Calculated properties

When C3Si2Ta (P3m1, trigonal) is calculated with PET-MAD-S 1.6 (machine-learned potential), the second-order elastic constant C44 is 94.19 GPa, the Poisson's ratio (Hill) is 0.246, the longitudinal wave speed c_L in a polycrystal is 7.620 km s⁻¹, the transverse sound velocity v_t of the polycrystalline aggregate is 4.423 km s⁻¹ and the θ_D from elastic constants is 645.6 K.
We ran SevenNet-0 (machine-learned potential) on MgAg intermetallic (P3m1, trigonal) and found that its second-order elastic constant C44 is 19.38 GPa, its Poisson's ratio (Hill) is 0.358, its longitudinal wave speed c_L in a polycrystal is 3.738 km s⁻¹, its transverse sound velocity v_t of the polycrystalline aggregate is 1.757 km s⁻¹ and its θ_D from elastic constants is 219.0 K.
When copper (Cu) is calculated with revPBE, the second-order elastic constant C44 is 73.51 GPa, the Poisson's ratio (Hill) is 0.334, the longitudinal wave speed c_L in a polycrystal is 4.718 km s⁻¹, the transverse sound velocity v_t of the polycrystalline aggregate is 2.354 km s⁻¹ and the θ_D from elastic constants is 340.4 K. Measurements on it find a C44 of 75.3 GPa (cubic, single crystal, 298 K, adiabatic), a Poisson's ratio of 0.35 (annealed), a longitudinal speed of sound of 4660 m/s (sheet, grade M-1, acoustic wave velocities), a transverse speed of sound of 2325 m/s, or 2.325 km/s (298 K, annealed) and a Debye temperature of 340 K (approximate).
We ran PET-OMat-S (machine-learned potential) on the niobium carbide Nb5C6 (P63/mcm, hexagonal) and found that its second-order elastic constant C44 is 117.2 GPa.
We ran PET-OMAD-S (machine-learned potential) on As2In3P (I-4m2, tetragonal) and found that its second-order elastic constant C44 is 35.88 GPa, its Poisson's ratio (Hill) is 0.293, its Vickers hardness (empirical model) is 4.048 GPa, its longitudinal wave speed c_L in a polycrystal is 4.147 km s⁻¹, its transverse sound velocity v_t of the polycrystalline aggregate is 2.242 km s⁻¹ and its θ_D from elastic constants is 247.5 K.
We ran MACE-MPA-0 (machine-learned potential) on ordered HgS0.5Te0.5 (R3m, rhombohedral) (same cell size and shape as Cd2STe) and found that its second-order elastic constant C44 is 10.10 GPa, its Poisson's ratio (Hill) is 0.375, its longitudinal wave speed c_L in a polycrystal is 2.813 km s⁻¹, its transverse sound velocity v_t of the polycrystalline aggregate is 1.257 km s⁻¹ and its θ_D from elastic constants is 134.0 K.
We ran PET-OMat-S (machine-learned potential) on the vanadium manganese carbide VMnC (I-4m2, tetragonal) and found that its second-order elastic constant C44 is 73.32 GPa.
We ran MACE-MPA-0 (machine-learned potential) on GdYbAl2O6 (P-3m1) and found that its second-order elastic constant C44 is 74.06 GPa.
We ran PET-OMat-S (machine-learned potential) on the lead tin sulfide PbSnS2 (R-3m, rhombohedral) and found that its second-order elastic constant C44 is 42.79 GPa.
When the nickel gold cadmium germanide Ni2Au2CdGe (P-6m2, hexagonal) is calculated with PET-OMat-S (machine-learned potential), the second-order elastic constant C44 is 7.63 GPa, the Poisson's ratio (Hill) is 0.433, the longitudinal wave speed c_L in a polycrystal is 3.552 km s⁻¹, the transverse sound velocity v_t of the polycrystalline aggregate is 1.220 km s⁻¹ and the θ_D from elastic constants is 165.6 K.
When the barium lead tin oxide Ba2PbSnO6 (P4/mmm, tetragonal) is calculated with SevenNet-0 (machine-learned potential), the second-order elastic constant C44 is 62.76 GPa.
When NbAu intermetallic (P4/nmm, tetragonal) is calculated with MACE-MPA-0 (machine-learned potential), the second-order elastic constant C44 is 46.74 GPa, the Poisson's ratio (Hill) is 0.384, the longitudinal wave speed c_L in a polycrystal is 3.767 km s⁻¹, the transverse sound velocity v_t of the polycrystalline aggregate is 1.634 km s⁻¹ and the θ_D from elastic constants is 208.6 K.
When the sodium bismuth oxide Na3BiO4 (I-42m, tetragonal) is calculated with PET-OMat-S (machine-learned potential), the second-order elastic constant C44 is 24.93 GPa, the Poisson's ratio (Hill) is 0.326, the longitudinal wave speed c_L in a polycrystal is 3.930 km s⁻¹, the transverse sound velocity v_t of the polycrystalline aggregate is 1.996 km s⁻¹ and the θ_D from elastic constants is 255.2 K.
When ordered RuGe0.75Si0.25 (R3, rhombohedral) is calculated with SevenNet-0+D3(BJ) (machine-learned potential), the second-order elastic constant C44 is 32.69 GPa, the Poisson's ratio (Hill) is 0.377, the longitudinal wave speed c_L in a polycrystal is 4.577 km s⁻¹, the transverse sound velocity v_t of the polycrystalline aggregate is 2.033 km s⁻¹ and the θ_D from elastic constants is 285.6 K.
We ran DFT (PBE) on wurtzite InSb (P63mc) (remark: doubtful) and found that its second-order elastic constant C44 is 15.29 GPa, its Poisson's ratio (Hill) is 0.289, its Vickers hardness (empirical model) is 2.706 GPa, its longitudinal wave speed c_L in a polycrystal is 3.350 km s⁻¹, its transverse sound velocity v_t of the polycrystalline aggregate is 1.825 km s⁻¹ and its θ_D from elastic constants is 182.7 K. Experiment gives InSb (F-43m) a Poisson's ratio of 0.298 (isotropic average of measured elastic constants), a microindentation hardness of 2.16 GPa, a longitudinal speed of sound of 3.66 km/s (298 K) and a transverse speed of sound of 1.91 km/s (293 K). Experiment gives InSb (zinc blende, F-43m) a Debye temperature of 206 K (average value).
We ran DFT (PBEsol) on the indium carbide InC (Fm-3m, cubic) (same cell size and shape as InN) and found that its second-order elastic constant C44 is 60.37 GPa, its Poisson's ratio (Hill) is 0.327, its longitudinal wave speed c_L in a polycrystal is 6.036 km s⁻¹, its transverse sound velocity v_t of the polycrystalline aggregate is 3.058 km s⁻¹ and its θ_D from elastic constants is 439.8 K.
We ran PET-OMat-S (machine-learned potential) on the potassium vanadium niobium oxide K2VNbO6 (P4/mmm, tetragonal) and found that its second-order elastic constant C44 is 98.65 GPa, its Poisson's ratio (Hill) is 0.222, its longitudinal wave speed c_L in a polycrystal is 8.645 km s⁻¹, its transverse sound velocity v_t of the polycrystalline aggregate is 5.171 km s⁻¹ and its θ_D from elastic constants is 734.8 K.
When Li2Co3TaO8 (R-3m) is calculated with PET-OMat-S (machine-learned potential), the second-order elastic constant C44 is 57.20 GPa, the Poisson's ratio (Hill) is 0.292, the longitudinal wave speed c_L in a polycrystal is 5.966 km s⁻¹, the transverse sound velocity v_t of the polycrystalline aggregate is 3.236 km s⁻¹ and the θ_D from elastic constants is 500.8 K.
We ran MACE-MPA-0+D3(BJ) (machine-learned potential) on ordered AlTe0.5Se0.5 (R3m, rhombohedral) and found that its second-order elastic constant C44 is 11.89 GPa and its Poisson's ratio (Hill) is 0.268.
We ran SevenNet-0 (machine-learned potential) on Cd2Li2NP (R3m, rhombohedral) and found that its second-order elastic constant C44 is 27.45 GPa.
When the thallium indium phosphide TlIn2P3 (I-4m2, tetragonal) is calculated with PET-OMat-S (machine-learned potential), the second-order elastic constant C44 is 37.98 GPa, the Poisson's ratio (Hill) is 0.280, the longitudinal wave speed c_L in a polycrystal is 4.106 km s⁻¹, the transverse sound velocity v_t of the polycrystalline aggregate is 2.269 km s⁻¹ and the θ_D from elastic constants is 250.5 K.
We ran MACE-MPA-0 (machine-learned potential) on the hafnium molybdenum nitride HfMoN2 (P-3m1, trigonal) and found that its second-order elastic constant C44 is 126.9 GPa, its Poisson's ratio (Hill) is 0.306, its longitudinal wave speed c_L in a polycrystal is 6.100 km s⁻¹, its transverse sound velocity v_t of the polycrystalline aggregate is 3.225 km s⁻¹ and its θ_D from elastic constants is 478.8 K.
We ran MACE-MPA-0 (machine-learned potential) on RuRhAl intermetallic (P3m1, trigonal) and found that its second-order elastic constant C44 is 89.39 GPa, its Poisson's ratio (Hill) is 0.308, its longitudinal wave speed c_L in a polycrystal is 6.365 km s⁻¹, its transverse sound velocity v_t of the polycrystalline aggregate is 3.353 km s⁻¹ and its θ_D from elastic constants is 462.4 K.
When GeSSe2Sn2 (P3m1, trigonal) is calculated with DFT (PBEsol), the second-order elastic constant C44 is 34.55 GPa, the Poisson's ratio (Hill) is 0.262, the longitudinal wave speed c_L in a polycrystal is 3.838 km s⁻¹, the transverse sound velocity v_t of the polycrystalline aggregate is 2.179 km s⁻¹ and the θ_D from elastic constants is 250.3 K.
When strontium nitride fluoride (Sr2NF) (R-3m, rhombohedral) is calculated with PET-MAD-S 1.6 (machine-learned potential), the second-order elastic constant C44 is 37.47 GPa, the Poisson's ratio (Hill) is 0.208, the longitudinal wave speed c_L in a polycrystal is 4.981 km s⁻¹, the transverse sound velocity v_t of the polycrystalline aggregate is 3.022 km s⁻¹ and the θ_D from elastic constants is 372.3 K.
When ZnHgSeTe (P3m1) is calculated with Stillinger-Weber (force field), the second-order elastic constant C44 is 20.18 GPa, the Poisson's ratio (Hill) is 0.328, the longitudinal wave speed c_L in a polycrystal is 3.414 km s⁻¹, the transverse sound velocity v_t of the polycrystalline aggregate is 1.726 km s⁻¹ and the θ_D from elastic constants is 189.3 K.
We ran PET-OMat-S (machine-learned potential) on Pd2NCl (P-4m2) (on the lattice of Pt2NCl) and found that its second-order elastic constant C44 is 4.97 GPa, its Poisson's ratio (Hill) is 0.416, its longitudinal wave speed c_L in a polycrystal is 4.101 km s⁻¹, its transverse sound velocity v_t of the polycrystalline aggregate is 1.558 km s⁻¹ and its θ_D from elastic constants is 209.9 K.
We ran SevenNet-l3i5 (machine-learned potential) on Mg2ZrTiO6 (P4/mmm) and found that its second-order elastic constant C44 is 45.14 GPa.
We ran PET-MAD-S 1.6 (machine-learned potential) on rubidium silver bismuth chloride (Rb2AgBiCl6) (P4/mmm, tetragonal) and found that its second-order elastic constant C44 is 3.50 GPa.
When Cu2GaScO4 (P-3m1) is calculated with MACE-MPA-0 (machine-learned potential), the second-order elastic constant C44 is 25.57 GPa, the Poisson's ratio (Hill) is 0.344, the longitudinal wave speed c_L in a polycrystal is 6.120 km s⁻¹, the transverse sound velocity v_t of the polycrystalline aggregate is 2.984 km s⁻¹ and the θ_D from elastic constants is 431.0 K.
We ran DFT (LDA) on ordered AlAs0.75P0.25 (P-43m, cubic) and found that its second-order elastic constant C44 is 57.40 GPa, its Poisson's ratio (Hill) is 0.261, its Vickers hardness (empirical model) is 6.698 GPa, its longitudinal wave speed c_L in a polycrystal is 6.277 km s⁻¹, its transverse sound velocity v_t of the polycrystalline aggregate is 3.572 km s⁻¹ and its θ_D from elastic constants is 423.7 K.
When ordered InP0.5Sb0.5 (P3m1, trigonal) is calculated with PET-MAD-S 1.6 (machine-learned potential), the second-order elastic constant C44 is 19.41 GPa, the Poisson's ratio (Hill) is 0.302, the Vickers hardness (empirical model) is 3.539 GPa, the longitudinal wave speed c_L in a polycrystal is 3.962 km s⁻¹, the transverse sound velocity v_t of the polycrystalline aggregate is 2.109 km s⁻¹ and the θ_D from elastic constants is 225.4 K.